Simulation summary

Within HSE06, Mg2Ti3O8 in R-3m is found to have a magnetic moment of 0.00 μ_B/atom.
A (116) slab of CoPd5ZnS2 in I-4m2 was studied in r2SCAN, where its E_vac − E_F equals 4.99 eV.
Within r2SCAN, ScTiCN in R3m is found to have a bulk modulus B_0 of 229 GPa.
Within r2SCAN, a (11-20) slab of hexagonal lithium iodide is found to have a surface energy σ of 0.15 J/m2.
ZrVP in P-62m was studied in r2SCAN, where its V/N equals 15.5 A^3/atom. Experiment gives ZrVP (Pnma) a volume of 15.39 Å³/atom (diffraction).
YNiAuZn3 in R3m was studied in r2SCAN, where its V/N equals 15.5 A^3/atom.
ZrSeS2 in P21/m was studied in r2SCAN+rVV10, where its crystal density equals 4.37 g/cm³, its energy relative to the most stable decomposition products equals 54 meV/atom and its cohesive energy of the solid equals 5.04 eV atom⁻¹.
Ac2CuFeO6 in R-3 was studied in r2SCAN+U, where its crystal density equals 9.02 g/cm³ and its energy relative to the most stable decomposition products equals -16 meV/atom.
Within PBEsol, TbMo2Fe10 in Immm is found to have a crystal density of 9.22 g/cm³ and a density of states at the Fermi energy of 1.00 per eV per atom. As measured, TbMo2Fe10 (ThMn12 type, I4/mmm) has a density of 8.6411 g/cm³ (theoretical density from lattice constants).
Within r2SCAN, a (201) slab of L10 VRh is found to have an E_vac − E_F of 4.40 eV.
Within r2SCAN, zavaritskite (BiOF) in P4/nmm is found to have a calculated smallest direct gap of 3.77 eV. Experimentally, it has a band gap of 3.93 eV (powder, diffuse reflectance).
A (21-30) slab of wurtzite zinc monoxide in P63mc was studied in r2SCAN, where its surface energy σ equals 1.17 J/m2.